Computed values

LDA gives zinc at the aluminum position in ordered AgGa<sub>0.5</sub>Al<sub>0.5</sub>Se<sub>2</sub> [I-4] (1/4 substitution) (remark: doubtful: it includes the strain energy of another functional's geometry) a substitution energy of 1.39 eV. PET-MAD-S 1.6 (machine-learned potential) gives intermetallic Sr<sub>4</sub>Cu<sub>2</sub>Al<sub>3</sub> [C2/m] a volume of 28.4 Å³ per atom. HSE06 predicts that a neutral vacancy on the platinum sublattice (10-fold site) in intermetallic HfPtAl [P-62c] (cell size N<sub>atoms</sub> = 36) has a density of states within about 0.4 eV of the Fermi level of 0.318 states/eV per atom. rev-vdW-DF2 predicts that intermetallic CaMg<sub>8</sub>Rh<sub>4</sub> [I4/mmm] has a formation energy of -0.28 eV per atom. PBEsol gives a (110) film of Sc3GaO (about 13 Å thick (on the ordered crystal's own axes), with Bi for the outermost Sc) a work function of 4.11 eV. MACE-MPA-0 (machine-learned potential) gives intermetallic ScZr<sub>8</sub> [I4/mmm] a bulk modulus of 78 GPa. LDA predicts that ordered In<sub>0.2</sub>Al<sub>0.8</sub>As<sub>0.4</sub>Sb<sub>0.6</sub> [R3m] (remark: doubtful: it includes the strain energy of another functional's geometry) has a formation energy of -0.19 eV per atom. r2SCAN predicts that intermetallic Ca<sub>2</sub>Rh<sub>3</sub>Ni [R-3m] has a density of states within about 0.4 eV of the Fermi level of 0.849 states/eV per atom. r2SCAN predicts that a (110) film of MgY2Ag (about 10 Å thick) has a calculated band gap of 0.00 eV. GW (G₀W₀@r2SCAN) gives a (100)-oriented AgSrTeF surface [P4/nmm] (6.4 Å thin film) a calculated smallest direct gap of 2.092 eV. PBEsol gives Bi substituting for Zr in ZrTiGe2Te2 [P4mm] (1 in 4) a lattice constant a of 3.835 Å, a lattice constant c of 8.453 Å, a mean distance from the doped site to its 9 nearest neighbours of 3.069 Å and a change in volume per atom of 3.956 %. r2SCAN+rVV10 gives the (010) surface of La2CoAg [P21/m] (11.1 Å film) a surface energy of 0.99 J/m². GW (G₀W₀@r2SCAN) predicts that copper at the zinc position (site 3 of 5) in MgZn<sub>5</sub>O<sub>6</sub> (magnesium zinc oxide) [Pm] (1/10 substitution) (remark: doubtful) has a calculated widest gap near the Fermi level of 1.680 eV. PBEsol predicts that zinc at the nickel position (site 2 of 2) in intermetallic TiNi<sub>4</sub>Al<sub>5</sub> [P4/mmm] (1/16 substitution) has a substitution energy of 1.45 eV. r2SCAN+rVV10 gives iron at the germanium position in post-perovskite MgGeO<sub>3</sub> [Cmcm] (1/6 substitution) a calculated widest gap near the Fermi level of 1.165 eV and a calculated gap between filled and empty levels of 0.064 eV. As measured, undoped MgGeO3 (Pbca) has an optical gap of 5.68 eV (polycrystal, 295 K, diffuse reflectance). r2SCAN+rVV10 gives a neutral vacancy on the fluorine sublattice in VK<sub>2</sub>FCl<sub>4</sub> [P4/mmm] (cell size N<sub>atoms</sub> = 32) a density of states within about 0.4 eV of the Fermi level of 0.292 states/eV per atom, a spin polarisation near the Fermi level of 100 %, a net spin moment of the cell of 9 μB and a largest spin moment on one atom of 1.804 μB. r2SCAN gives intermetallic SrPd<sub>4</sub>Ag [F-43m] a lattice constant a of 7.619 Å. N12 predicts that a (110)-oriented surface of RbAlS<sub>2</sub> (rubidium aluminum sulfide) [Ama2] (13.1 Å thin film) has an electron affinity of 2.17 eV. AM05 gives neutral carbon at an interstitial site in intermetallic Y<sub>4</sub>SnBi<sub>2</sub> [I-42d] (28-site supercell, all Δμ = 0 relative to the elemental phases) (remark: doubtful: it includes the strain energy of another functional's geometry) a formation energy of 1.16 eV. HISS predicts that a (100)-oriented intermetallic Fe<sub>4</sub>ZnGa surface [C2/m] (3.5 Å thin film) has a density of states within about 0.2 eV of the Fermi level of 0.353 states/eV per atom, a spin polarisation near the Fermi level of 8.61 % and a largest spin moment on one atom of 3.052 μB. r2SCAN predicts that the (110) surface of TaMo8 [I4/mmm] (20.0 Å film) has a mean distance to the nearest neighbour of 2.698 Å, a distance between the film's outermost nuclei of 17.82 Å and a shortest distance between two atoms of 2.657 Å. r2SCAN gives chlorine at the boron position in AlB2-type YB<sub>2</sub> [P6/mmm] (1/16 substitution) a density of states within about 0.4 eV of the Fermi level of 0.264 states/eV per atom. HISS gives intermetallic Sr<sub>2</sub>Pb [Pnma] a calculated smallest direct gap of 0.316 eV. LDA gives Pt3Ag2 [I4/mmm] (remark: doubtful: it includes the strain energy of another functional's geometry) a formation energy of 0.03 eV per atom. r2SCAN predicts that YbRu<sub>2</sub>Ge<sub>2</sub> (ytterbium ruthenium germanide) [I4/mmm] has a lattice constant a of 4.232 Å and a lattice constant c of 9.885 Å. As measured, it has a = 4.212, c = 9.755 Å (single crystal, X-ray powder diffraction). rev-vdW-DF2 predicts that lutetium at the yttrium position in Y<sub>2</sub>CuO<sub>4</sub> (yttrium copper oxide) [Cmce] (1/8 substitution) (remark: doubtful: it includes the strain energy of another functional's geometry) has a substitution energy of 0.18 eV. PBEsol predicts that intermetallic IrCo<sub>4</sub>Ni<sub>3</sub> [P3m1] has a net magnetic moment of 1.07 μB per atom. LDA gives a (010)-oriented intermetallic TiBi<sub>2</sub> surface [Fddd] (5.1 Å thin film) a density of states within about 0.2 eV of the Fermi level of 0.976 states/eV per atom. r2SCAN gives silver at the palladium position in intermetallic Ca<sub>2</sub>PtPdSn<sub>4</sub> [Amm2] (1/4 substitution) a substitution energy of 1.42 eV. HSE06 predicts that wurtzite MnTe [P6<sub>3</sub>mc] (remark: not the ground state) has a largest spin moment on one atom of 4.535 μB. Experimentally, MnTe (hexagonal NiAs type, P63/mmc) has an ordered moment of 4.8 μB (for Mn, neutron diffraction). LDA gives the (100) surface of Co3AlSi5 [C2/c] (11.4 Å film) a work function of 5.08 eV. HSE06 predicts that a neutral vacancy on the cadmium sublattice in Rb<sub>2</sub>CaCdF<sub>6</sub> (rubidium calcium cadmium fluoride) [Fm-3m] (cell size N<sub>atoms</sub> = 40) has a calculated widest gap near the Fermi level of 4.966 eV, a calculated gap between filled and empty levels of 1.422 eV, a net spin moment of the cell of 2 μB and a largest spin moment on one atom of 0.302 μB.